DFT results

## Sn3Ge3Se2Te4 (Cm), at 4.5 GPa
HSE06 results
calculated smallest direct gap: 0.310 eV

## rhombohedral Ga7PAs6 (R3m, No. 160)
HSE06 results
calculated smallest direct gap: 1.514 eV

## monoclinic HfK2Cl2I4 (C2/m, No. 12), uniaxial ε_[001] = +2.4%, ε⊥ = 0
HSE06 results
calculated smallest direct gap: 3.066 eV

## trigonal Al2InP3 (P3m1, No. 156), external pressure of 2 GPa
HSE06 results
calculated smallest direct gap: 2.908 eV

## triclinic In2Sr2Si2PN5 (P1, No. 1)
r2SCAN results
calculated smallest direct gap: 1.969 eV

## monoclinic SiO2 (silica) (C2, No. 5), uniaxial [100] strain of +1.5%
PBE0 results
calculated smallest direct gap: 8.295 eV
observed: unstrained SiO2 (P42/mnm): optical gap 8.75 eV (single crystal, 290 K, optical absorption threshold)

## monoclinic RbClF2 (C2/m, No. 12), fixed CsClF2 cell
HSE06 results
calculated smallest direct gap: 5.567 eV

## cubic ZnO (zinc oxide) (F-43m, No. 216)
GW (G0W0@LDA) results
calculated smallest direct gap: 2.271 eV
observed: band gap 3.27 eV (zinc blende)

## GaAlB2N4 (Cm)
LAK results
calculated smallest direct gap: 4.945 eV

## Al2NP (Pmc21), -3% biaxial strain in the (010) plane, other dimensions held
HSE06 results
calculated smallest direct gap: 1.492 eV

## tetragonal Li2KF3 (I4/mmm, No. 139)
GW (G0W0@HSE06) results
calculated smallest direct gap: 12.24 eV

## triclinic Ga3AlIn2N6 (P1, No. 1)
r2SCAN results
calculated smallest direct gap: 1.505 eV

## monoclinic K4HClBr2 (P2/m, No. 10)
r2SCAN+D4 results
calculated smallest direct gap: 4.497 eV

## LaCO3F (P-62m), +2.4% shear strain between [0001] and [11-20]
r2SCAN results
calculated smallest direct gap: 4.894 eV

## Al2AsSb (P3m1), -1% biaxial strain in the (0001) plane
PBEsol+D3 results
calculated smallest direct gap: 0.397 eV

## rhombohedral SnCdLi2Br6 (R3, No. 146), under biaxial strain of -0.75% in the (10-10) plane
HSE06 results
calculated smallest direct gap: 3.467 eV
energy relative to the unstrained cell: 0.362 meV/atom
mean in-plane stress, positive in tension: -0.283 GPa

## monoclinic In2Y2Se5S (Cm, No. 8)
HSE06+D3(BJ) results
calculated smallest direct gap: 1.381 eV

## monoclinic ZnMoO4 (zinc molybdate) (P2/c, No. 13), uniaxial [001] strain of +1.5%
r2SCAN+D3(BJ)-ATM results
calculated smallest direct gap: 2.539 eV
observed: unstrained ZnMoO4 (wolframite, P2/c): band gap 3.22 eV

## tetragonal Li3NbO4 (lithium orthoniobate) (I4/mmm, No. 139), external pressure of 3 GPa
HSE06 results
calculated smallest direct gap: 2.695 eV

## cubic RbCsTe (F-43m, No. 216)
RS-DDH results
calculated smallest direct gap: 3.873 eV

## trigonal Zn5Be3S8 (P3m1, No. 156)
r2SCANh results
calculated smallest direct gap: 4.045 eV

## orthorhombic AlGaSe2 (Pnma, No. 62), fixed GaAlTe2 cell
PBEsol results
remark: doubtful: a control may not isolate what it is meant to, or may not be quite as described
calculated smallest direct gap: 1.401 eV

## rhombohedral AuSiAs (R3m, No. 160)
DD-RSH-CAM results
calculated smallest direct gap: 1.993 eV

## monoclinic Li3TaO4 (lithium orthotantalate) (C2/m, No. 12)
LDA results
calculated smallest direct gap: 2.666 eV
observed: Li3TaO4 (alloy, Fm-3m): smallest direct gap 4.95 eV (diffuse reflectance)

## rhombohedral CaHOF (R3m, No. 160), under biaxial strain of +1.6% in the (0001) plane
DD-r2SCANH results
calculated smallest direct gap: 9.568 eV

## rhombohedral Zn3CdMgSe5 (R3m, No. 160)
r2SCAN+rVV10 results
calculated smallest direct gap: 1.521 eV

## orthorhombic Mg2OS (Pmmn, No. 59), external pressure of 6 GPa
vdW-DF2 results
calculated smallest direct gap: 3.345 eV

## orthorhombic AuAgBaS2 (Cmme, No. 67)
r2SCAN+SOC results
calculated smallest direct gap: 1.009 eV

## rhombohedral TiPbSc2O6 (R3, No. 146)
DD-r2SCANH+SOC results
calculated smallest direct gap: 4.078 eV

## orthorhombic MgSn3O4 (Amm2, No. 38), +1.5% shear deformation between [010] and [100]
HSE06 results
calculated smallest direct gap: 2.949 eV

## monoclinic Sr5BaSSe3Te2 (Cm, No. 8), uniaxial [100] strain of -1.6%
r2SCAN results
calculated smallest direct gap: 2.347 eV

## trigonal PtRbO6Cl (P312, No. 149), uniaxial ε_[0001] = +1%, ε⊥ = 0
r2SCAN0+SOC results
calculated smallest direct gap: 4.374 eV